{"compound": "Ta8Pt (001)", "space_group": "#69", "system": "20.5 Å thick layer", "method": "HSE03", "mean density of states in a window of roughly ±0.2 eV centred on EF [states/eV per atom]": 0.778}
{"compound": "B2 MnPd", "space_group": "#221", "system": "Sn at the Pd position, site fraction 1/16", "method": "DFT (PBEsol)", "remark": "not the ground state", "mean density of states in a window of roughly ±0.4 eV centred on EF [states/eV per atom]": 0.600, "spin polarization near EF [%]": -43.20, "net spin magnetization integrated over the cell [μB]": 68.88, "maximum site-projected spin moment [μB]": 3.968}
{"compound": "In4N3P", "space_group": "#156", "system": "Cd at the In position (site 2 of 4), site fraction 1/16", "method": "HSEsol", "mean density of states in a window of roughly ±0.4 eV centred on EF [states/eV per atom]": 0.064}
{"compound": "Hf3In4 (110)", "space_group": "#127", "system": "14.3 Å thick layer", "method": "DFT (r2SCAN)", "mean density of states in a window of roughly ±0.2 eV centred on EF [states/eV per atom]": 0.713}
{"compound": "Ca2IrGaO6", "space_group": "#12", "system": "Al at the Ga position, site fraction 1/4", "method": "r2SCAN+rVV10", "substitutional energy [eV]": -3.21}
{"compound": "CaNi2Ga", "space_group": "#194", "method": "r2SCAN+rVV10", "calculated band-gap energy [eV]": 0.00}
{"compound": "rock-salt AgCl", "system": "Te at the Cl position, 12.5% Te doping", "method": "DFT (PBEsol)", "a-axis lattice constant [Å]": 5.503, "doped-site bond distance d_avg, averaged over the 6 nearest neighbours [Å]": 2.763, "relative change in volume per atom [%]": 3.077}
{"compound": "CoPtSn8", "space_group": "#21", "method": "N12", "mean density of states in a window of roughly ±0.4 eV centred on EF [states/eV per atom]": 0.446}
{"compound": "Sc6C2Bi3 (101)", "space_group": "#139", "system": "13.0 Å thick layer", "method": "DFT (PBEsol)", "surface energy per unit area [J m-2]": 1.04}
{"compound": "La3Pt2CuIn3", "space_group": "P-62m", "system": "(10-10) surface, 20.0 Å film", "method": "DFT (r2SCAN)", "work function φ [eV]": 2.75}
{"compound": "HfTiS2Se2", "space_group": "Pm", "method": "rMS-RPBEl", "remark": "doubtful: the gap is so narrow that the bands may be crossed or inverted", "calculated minimum direct band gap [eV]": 0.168}
{"compound": "MgAgBi", "system": "slab model of the (110) surface, roughly 12 Å in thickness, outermost Ag sites occupied by Au", "method": "DFT (r2SCAN)", "work function φ [eV]": 4.06}
{"compound": "Cu2SnTe3 (100)", "space_group": "#44", "system": "4.3 Å thick layer", "method": "hybrid DFT (HSE06)", "ionisation energy [eV]": 5.08}
{"compound": "Ti6Pt7Al16", "space_group": "Fm-3m", "system": "Si substituting for Al (13-fold site), 1 in 16", "method": "DFT (r2SCAN)", "mean density of states in a window of roughly ±0.4 eV centred on EF [states/eV per atom]": 0.286}
{"compound": "PbSnS2", "space_group": "P-1", "system": "neutral Sn vacancy, 32-atom cell", "method": "DFT (r2SCAN)", "remark": "doubtful: the cells may differ in a second way, such as a distortion that only some of them made, so their differences needn't come from the stated change", "max. displacement of host atoms [Å]": 0.422}
{"compound": "purple gold (AuAl2)", "system": "Si at the Al position, site fraction 1/16", "method": "rSCAN", "remark": "doubtful: it includes the strain energy of another functional's geometry", "substitutional energy [eV]": 0.96}
{"compound": "Na2Mn3Cl8", "space_group": "R-3m", "system": "F substituting for Cl (3-fold site), 1 in 16", "method": "LDA+U", "net spin magnetization integrated over the cell [μB]": 30, "maximum site-projected spin moment [μB]": 4.592}
{"compound": "V5MnFe4 (110)", "space_group": "#123", "system": "4.0 Å thick layer", "method": "DFT (r2SCAN)", "remark": "doubtful", "surface energy per unit area [J m-2]": 2.30}
{"compound": "LaRhNiSnAs (100)", "space_group": "#129", "system": "4.3 Å thick layer", "method": "DFT (r2SCAN)", "calculated band-gap energy [eV]": 0.00}
{"compound": "Mg2VI6", "space_group": "#162", "system": "2D form, 2-layer slab", "method": "HSE12", "maximum site-projected spin moment [μB]": 2.685}
{"compound": "Cu2ZnGeTe4", "space_group": "I-42m", "system": "Sn substituting for Ge, 1 in 4", "method": "hybrid DFT (HSE06)", "substitutional energy [eV]": -0.32}
{"compound": "TaAlN2", "space_group": "P3m1", "system": "(11-20) surface, 9.3 Å film", "method": "DFT (PBEsol)", "surface energy per unit area [J m-2]": 1.33}
{"compound": "ordered Hg0.25Zn0.75S0.75Se0.25 (11-20)", "space_group": "#160", "system": "7.8 Å thick layer", "method": "PET-MAD-S 1.6+D3(BJ) (machine-learned potential)", "surface energy per unit area [J m-2]": 0.51}
{"compound": "CrPd5P", "space_group": "#123", "method": "DFT (r2SCAN)", "mean density of states in a window of roughly ±0.4 eV centred on EF [states/eV per atom]": 0.625, "spin polarization near EF [%]": 65.41, "maximum site-projected spin moment [μB]": 3.619}
{"compound": "Sn2OF5", "space_group": "#12", "method": "hybrid DFT (HSE06)", "a-axis lattice constant [Å]": 9.258, "unit cell dimension b [Å]": 6.698, "unit-cell parameter c [Å]": 8.454, "angle between the a and c axes of the conventional cell [deg]": 116.6, "lab value": "a = 9.16, b = 6.643, c = 8.339 Å (293 K, diffraction structure refinement, on the paper's own axes)"}
{"compound": "Ti2WNi", "space_group": "#225", "system": "Mo at the Ti position, site fraction 1/16", "method": "DFT (r2SCAN)", "a-axis lattice constant [Å]": 6.148, "doped-site bond distance d_avg, averaged over the 8 nearest neighbours [Å]": 2.654, "relative change in volume per atom [%]": 0.071}
{"compound": "Nb3Co8Al", "space_group": "#156", "system": "neutral Co on the Nb site (next to 1 Al, 12 Co and 3 Nb), 36 atoms per supercell", "method": "PBEsol+DMFT", "largest persistent d-electron local moment in the paramagnet [μB]": 0.826, "largest equal-time local magnetic moment of any d shell [μB]": 1.751}
{"compound": "Rb2HOCl", "space_group": "#11", "method": "DFT (PBEsol)", "mean atomic volume [A^3/atom]": 23.5}
{"compound": "TiTaNbCo9", "space_group": "P4mm", "system": "neutral Co vacancy (next to 8 Co and 4 Nb), 48-atom cell, from the pure elements", "method": "DFT (PBEsol)", "defect formation enthalpy ΔHf [eV]": 2.15}
{"compound": "AlB2-type YB2", "system": "Se at the B position, site fraction 1/36", "method": "hybrid DFT (HSE06)", "mean density of states in a window of roughly ±0.4 eV centred on EF [states/eV per atom]": 0.243}
{"compound": "Y2Au2Bi", "space_group": "P4/mbm", "system": "(100) surface, 3.9 Å film", "method": "DFT (PBEsol)", "surface energy per unit area [J m-2]": 1.05}
{"compound": "SnPt2O6", "space_group": "#12", "system": "2D form, 1 monolayer", "method": "HISS+SOC", "calculated band-gap energy [eV]": 4.49}